Simulation summary

Crystal	Space group	System	Functional	Remark	Result	experiment
hexagonal VGaC2	P6_3mc, No. 186	(11-20)-oriented surface, 8.2-Å-thick slab	DFT-LDA	doubtful: it includes the strain energy of another functional's geometry	γ<sub>surf</sub> 2.2 J/m2	-
TcO<sub>2</sub>	P2<sub>1</sub>/c	(010) facet, t<sub>film</sub> = 4.8 Å	revPBE	-	calculated electronic band gap 0.0 eV	-
InCl	Cmcm	(001) facet, t<sub>film</sub> = 15.8 Å	r2SCAN meta-GGA	-	valence band maximum below the vacuum level 5.1 eV	-
ScTaS6	Pm	sheet, 1 layer	SevenNet-l3i5+D3(BJ) (machine-learned potential)	-	ΔE<sub>f</sub> -1.1 eV/atom	-
PtS<sub>2</sub>	-	aluminum atom occupying a platinum lattice site in a sheet, Al doping level: 14.3%	DFT (PBEsol)	-	calculated max. energy gap near E<sub>F</sub> 1.894 eV; calculated HOMO-LUMO energy gap ΔE<sub>HL</sub> 0.000 eV	-
beta-Ga2O3	C2/m	(100) surface, 12.1 Å film	PW91	-	E<sub>vac</sub> − E<sub>CBM</sub> 5.2 eV	electron affinity = 4 eV (single crystal, (100) face, photoemission spectroscopy)
ordered Sc<sub>0.5</sub>In<sub>0.5</sub>N	P4/mmm	neutral vacancy on the scandium sublattice, 32 atoms/cell	DFT (PBEsol)	-	avg. 1NN radial relaxation around the defect (+ outward, − inward) 0.145 angstrom; largest displacement of a host atom 0.152 angstrom	-
Pt<sub>6</sub>ZnAl	P4/mmm	germanium atom occupying an aluminum lattice site, sublattice concentration 1/4	DFT (PBEsol)	-	lattice constant a 3.883 angstrom; c-axis lattice parameter 7.739 angstrom; average bond length at the dopant site (12 nearest neighbors) 2.753 angstrom; lattice volume change on a per-atom basis 0.371 %	-
ordered GaTe<sub>0.5</sub>Se<sub>0.5</sub>	P3m1	two-dimensional structure, 4 monolayers	DFT-LDA	doubtful	valence band maximum below the vacuum level 5.4 eV	-
TiWTaC3	I4mm	Zr substituting for Ta, 1 in 5	PET-OMAD-S (machine-learned potential)	-	ΔE<sub>sub</sub> -0.5 eV	-
Ge	R-3m	neutral Ge vacancy, under +1.6% of biaxial strain in the (111) plane, 32-atom cell, from the pure elements	GFN1-xTB (tight binding)	-	defect formation enthalpy ΔH<sub>f</sub> 1.2 eV	Ge (Fd-3m): vacancy formation energy = 192.9 kJ/mol
ordered Hf<sub>0.25</sub>Ti<sub>0.75</sub>N	Cmmm	neutral vacancy on the nitrogen sublattice (next to 1 Hf and 5 Ti), relative to the pure elements, supercell of 32 atoms	PET-MAD-S 1.6 (machine-learned potential)	-	defect formation enthalpy ΔH<sub>f</sub> 2.8 eV	-
Al<sub>3</sub>BN<sub>4</sub>	Cmc2<sub>1</sub>	iron atom occupying an aluminum lattice site (site 2 of 2), sublattice concentration 1/18	r2SCAN+rVV10	-	total spin magnetic moment of the cell 5 μ_B; largest atomic spin magnetic moment 3.466 μ_B	-
Sc<sub>2</sub>AlGaO<sub>6</sub>	R3	-	DFT (PBEsol)	doubtful	hole effective mass m<sub>h</sub>* harmonically averaged over directions 1.062 m_0	-
SnSTe	P3m1	sheet, 4 layers	r2SCAN+D3(BJ)	-	work function φ 5.0 eV	-
Ta<sub>2</sub>WC<sub>3</sub>	P2<sub>1</sub>/m	neutral tungsten on the tantalum site (site 2 of 2), relative to the pure elements, supercell of 24 atoms	DFT (PBEsol)	-	defect formation enthalpy ΔH<sub>f</sub> 1.7 eV	-
CoNiSi<sub>4</sub>	-	(100) surface slab, slab thickness ca. 8 Å, Miller indices {110} in the underlying cubic lattice, Ru substitution at the outermost Co positions	DFT-LDA	-	work function φ 5.1 eV	-
ordered ZnS<sub>0.5</sub>Se<sub>0.5</sub>	P3m1	neutral sulfur on the zinc site (site 5 of 6), 36 atoms/cell	PBE+D3	-	calculated max. energy gap near E<sub>F</sub> 0.684 eV; calculated HOMO-LUMO energy gap ΔE<sub>HL</sub> 0.684 eV	-
Hg<sub>3</sub>STe<sub>2</sub>	P3m1	gallium atom occupying a mercury lattice site (next to 4 Te), sublattice concentration 1/12	r2SCAN meta-GGA	-	lattice constant a 4.489 angstrom; c-axis lattice parameter 11.03 angstrom; average bond length at the dopant site (4 nearest neighbors) 2.670 angstrom; lattice volume change on a per-atom basis -0.819 %	-
TiV<sub>2</sub>C<sub>3</sub>	Immm	-	GFN1-xTB (tight binding)	-	Voigt–Reuss–Hill shear modulus 124.1 GPa; Young's modulus E in the Hill approximation 317.5 GPa; maximum zone-centre phonon frequency ω<sub>max</sub> of the modelled cell 624.4 cm⁻¹; excess enthalpy over a mechanical mixture of Fm-3m TiC and Fm-3m VC -111.9 meV/atom; Poisson's ratio from the Hill-averaged bulk and shear moduli 0.279; polycrystalline longitudinal sound velocity 8.358 km/s	-
InN	-	(11-20) surface slab, thickness ≈ 7 Å, Sc substituted for the outermost In	DFT (PBEsol)	-	valence band maximum below the vacuum level 3.8 eV	-
ordered Zr<sub>0.25</sub>Ti<sub>0.75</sub>S<sub>2</sub>	Cmmm	-	GFN1-xTB (tight binding)	doubtful: it relaxed to a cell whose proportions differ from the given one's by over 8%	average volume per atom 19 A^3/atom	-
Si	-	(001) facet, slab thickness 16.3 Å, H-passivated	r2SCAN meta-GGA	-	calculated electronic band gap 1.1 eV	bulk Si (diamond cubic, Fd-3m): band gap = 1.12 eV (300 K, absorptance spectroscopy with Tauc analysis)
Ta<sub>6</sub>SnSb	Pm-3	-	DFT (PBEsol)	-	ΔE<sub>f</sub> -0.1 eV/atom	-
PtCoO<sub>2</sub> delafossite	-	-	DFT (PBEsol)	-	ΔE<sub>f</sub> -0.9 eV/atom	-
Li2ZnCl4	I41/amd	-	DFT (PBE)	-	calculated max. energy gap near E<sub>F</sub> 4.354 eV; calculated HOMO-LUMO energy gap ΔE<sub>HL</sub> 4.354 eV	-
L12 CuPt<sub>3</sub>	Pm-3m	-	DFT (PBEsol)	-	density 19.00 g/cm3; average nearest-neighbour interatomic distance 2.716 angstrom; lattice constant a 3.842 angstrom; average distance d<sub>avg</sub> from Cu to the 12 nearest atoms 2.716 angstrom; average distance d<sub>avg</sub> from Pt to the 12 nearest atoms 2.716 angstrom	-
cubic BAs	-	(110) facet, t<sub>film</sub> = 20.4 Å	DFT (PBE)	-	valence band maximum below the vacuum level 5.1 eV	-
ordered Sb<sub>2</sub>Se<sub>0.5</sub>Te<sub>2.5</sub>	Cm	two-dimensional structure, 2 monolayers	PBE+D3(BJ)	-	energy of cleavage 0.5 J/m2	-
ordered Sb<sub>2</sub>S<sub>1.5</sub>Te<sub>1.5</sub>	-	bromine atom occupying a sulfur lattice site (5-fold site) in a sheet, sublattice concentration 1/6	DFT (PBE)	-	lattice constant a 4.246 angstrom; cell parameter along the b axis 7.451 angstrom; thickness excluding van der Waals radii 7.303 angstrom; average bond length at the dopant site (5 nearest neighbors) 3.183 angstrom; change in the in-plane area per atom 5.950 %	-
ordered Hf<sub>0.75</sub>Ti<sub>0.25</sub>N	Pm-3m	zirconium atom occupying a titanium lattice site, sublattice concentration 1/4	rev-vdW-DF2	-	density of states within about 0.4 eV of the Fermi energy 0.339 states/eV per atom	-
ordered Ga<sub>0.75</sub>Al<sub>0.25</sub>P	P3m1	neutral aluminum on the gallium site (site 3 of 3), relative to the pure elements, supercell of 32 atoms	PBE+D3(BJ)	doubtful: it includes the strain energy of another functional's geometry	defect formation enthalpy ΔH<sub>f</sub> -0.3 eV	-